Computed values

Compound & Space group & Case & Functional & Remark & Result & measured \\
\hline
ordered Hf0.5Zr0.5Pt6In & I4/mmm & under biaxial strain of +3% in the (110) plane & PET-MAD-S 1.6 (machine-learned potential) & - & strain energy Es 20.80 meV atom⁻¹; half-trace of the in-plane stress tensor (compression negative) 6.743 GPa & - \\
Fe2Pt3Pd7 & C2/m & [010]–[100] shear strain: +5.4% & PBEsol+DMFT & - & calculated electronic band gap 0.00 eV & - \\
Co2Al5 & P63/mmc & under biaxial strain of +0.8% in the (11-20) plane & DFT-r2SCAN & - & mean atomic volume 13.6 A^3/atom & unstrained Co2Al5 (P63/mmc): volume 13.67 Å³/atom (diffraction) \\
delafossite AgInO2 & R-3m & -3% biaxial strain in the (11-20) plane & DFT-HSE06 & doubtful & harmonic mean of the directional hole effective masses 0.810 m₀ & - \\